Simulation summary

| Crystal | Symmetry | Case | Theory | Remark | Result | expt. |
|---|---|---|---|---|---|---|
| Hf2ZrC2N | C2/m | - | LAK | doubtful: it includes the strain energy of another functional's geometry | formation energy -1.4 eV per atom | - |
| Ge4SeSnTe4 | Cm | neutral Ge vacancy defect (site 4 of 4), 30-atom cell, chemical potentials of the pure elements | LDA | - | formation energy 0.5 eV | - |
| Ga3Al9O16N2 | P1 | middle pair | PBEsol | - | net spin moment of the cell 2 μB; largest spin moment on one atom 0.570 μB; interaction energy of the pair (negative for attraction) 0.207 eV | - |
| C15 LaRu2 | Fd-3m | - | r2SCAN | doubtful: it includes the strain energy of another functional's geometry | formation energy -0.1 eV per atom | - |
| 3R-MoTe2 | - | sheet, 4-layer slab | rev-vdW-DF2 | doubtful | electron affinity 4.2 eV | MoTe2 (P63/mmc): electron affinity 4.14 eV (film, 5.6 nm, UPS valence edge combined with the Tauc gap) |
| HfS2Te | - | Cl incorporated on the Te sublattice in a sheet, 25% Cl doping | PW91 | - | density of states within about 0.4 eV of the Fermi level 0.161 states/eV per atom | - |
| zinc-blende GeC | F-43m | - | BLYP+D3 | - | theoretical widest gap near the Fermi level 1.925 eV; theoretical gap between filled and empty levels 1.925 eV | - |
| Ba-122 (As2BaFe2) | - | (101) slab, thickness t = 11.2 Å | PBE | doubtful | work function 4.1 eV | As2BaFe2 (122-type iron arsenide, I4/mmm): work function 1.8 eV ((001) face, photoemission spectroscopy) |